DFT results

When BaS$_2$ (space group C2/c) is calculated with DFT (PBE), the formation energy is -1.45 eV/atom. When ZnP$_2$O$_6$(001) (space group C2/c) (film thickness 9.5 Å) is calculated with DFT (PBE), the surface energy is 0.92 J/m2. When Fe$_5$Ti$_3$ (space group Im$\bar{3}$m) is calculated with DFT (PBEsol), the elastic constant C12 is 137.7 GPa, the elastic constant C44 is 94.13 GPa and the Poisson's ratio (Hill average) is 0.295. When AlInYN$_3$ (space group Imm2) is calculated with DFT (PBE), the electron effective mass is 0.15 m_e. When HgMgSeTe (space group R3m) is calculated with DFT (PBEsol), the computed widest gap near the Fermi level is 0.233 eV and the computed gap between filled and empty levels is 0.233 eV. We ran DFT (PBE) on a selenium-for-phosphorus substitution in AlTlPAs (space group Pmm2) (site fraction 1/8) and found that its lattice constant a is 4.141 Å, its lattice constant b is 4.213 Å, its lattice constant c is 6.016 Å, its mean distance from the doped site to its 4 nearest neighbours is 2.722 Å and its change in volume per atom is 1.824 %. We ran DFT (PBEsol) on a (111) slab of FeNi$_3$ (~8 Å thick) and found that its computed band gap is 0.00 eV. We ran DFT (PBE) on Pt2Si (space group I4/mmm) and found that its volume is 15.8 Å³/atom. Experimentally, it has a volume of 15.49 Å³/atom (diffraction). We ran DFT (PBE) on the (110) surface of Ti2MoAl (space group Fm-3m) (4.4 Å film) (remark: doubtful: it includes the strain energy of another functional's geometry) and found that its surface energy is 2.10 J/m2. When Pd$_3$P$_2$S$_8$ (space group P$\bar{3}$m1) is calculated with PBE+D3(BJ), the lattice constant a is 6.794 Å, the lattice constant c is 7.262 Å, the density is 3.648 g/cm³, the mean distance to the nearest neighbour is 2.119 Å and the mean spacing of the layers is 7.262 Å. Experimentally, it has a = 6.836, c = 7.239 Å (diffraction). When an antimony-for-tin substitution in SnGe$_6$C (space group P3m1) (site fraction 1/4) is calculated with DFT (PBEsol), the lattice constant a is 3.912 Å, the lattice constant c is 12.80 Å, the mean distance from the doped site to its 3 nearest neighbours is 2.369 Å and the change in volume per atom is 0.480 %. We ran DFT (PBEsol) on alpha′-FeCo(110) (film thickness 11.9 Å) and found that its mean distance to the nearest neighbour is 2.402 Å, its distance between the film's outermost nuclei is 10.02 Å and its shortest distance between two atoms is 2.338 Å. We ran DFT-LDA on CsI$_3$(001) (space group Pnma) (film thickness 10.1 Å) (remark: doubtful: it includes the strain energy of another functional's geometry) and found that its surface energy is 0.14 J/m2. We ran DFT (PBEsol) on Sn$_2$HfSiO$_8$ (space group Cmm2) and found that its lattice constant a is 6.555 Å, its lattice constant b is 6.570 Å and its lattice constant c is 6.173 Å. We ran DFT (r2SCAN) on a neutral F interstitial in W2Mo2Te5SSe2 (space group Cm) (24-atom cell, from the pure elements) (remark: doubtful: it includes the strain energy of another functional's geometry) and found that its formation energy is -1.39 eV. When Cu$_3$Ni$_2$(001) (space group C2/m) (film thickness 12.1 Å) is calculated with MACE-MPA-0 (machine-learned potential), the surface energy is 2.20 J/m2.